Calculated properties

Crystal, Space group, Method, Result, expt.
PtF2 (platinum(II) fluoride), P42/mnm, HSE06 hybrid DFT, calculated least direct gap 3.62 eV, -
CsKCd3O4, Cm, HSE06 hybrid DFT, calculated least direct gap 1.92 eV, -
HgLiB3O6, P-1, HSE06 hybrid DFT, calculated least direct gap 4.81 eV; calculated band gap with spin-orbit coupling 4.64 eV; density 3.71 g/cm³; energy above competing phases 47 meV/atom, -
Ba2P7I, P21/m, r2SCAN+rVV10, calculated least direct gap 2.05 eV, -
quartz-type boron orthophosphate, -, HSE06 hybrid DFT, calculated least direct gap 9.49 eV, -
PON (phosphoryl nitride), P32, HSE06 hybrid DFT, calculated least direct gap 7.39 eV; density 2.98 g/cm³, -
SnZnSrSe4, Ama2, r2SCAN+rVV10, calculated least direct gap 2.05 eV, -
ZnSb2O6 (zinc antimonate), P-31m, HSE06 hybrid DFT, calculated least direct gap 3.60 eV, "ZnSb2O6 (P42/mnm): band gap 3.35 eV (powder, UV-vis diffuse reflectance)"
TaLa2LiO6, R-3, HSE06 hybrid DFT, calculated least direct gap 5.86 eV; density 7.36 g/cm³; energy above competing phases 35 meV/atom, -
Li2ZnGeO4 (lithium zinc orthogermanate), Pc, HSE06 hybrid DFT, calculated least direct gap 5.12 eV, -
AsPS4, C2221, HSE06+D3, calculated least direct gap 2.78 eV; density 2.72 g/cm³, -
UBa3O6, R-3, r2SCAN meta-GGA, calculated least direct gap 2.61 eV, -
AlAuGeTe3, R3m, HSE06 hybrid DFT, calculated least direct gap 0.72 eV, -
Mg2Al2Se5, P-3m1, r2SCAN+rVV10, calculated least direct gap 1.82 eV, -
KCO3 (potassium peroxodicarbonate), C2/c, DFT (PBEsol), calculated least direct gap 4.57 eV, -
ordered Rb0.5Na0.5GeI3, P21, HSE06 hybrid DFT, calculated least direct gap 3.05 eV; calculated band gap with spin-orbit coupling 2.78 eV, -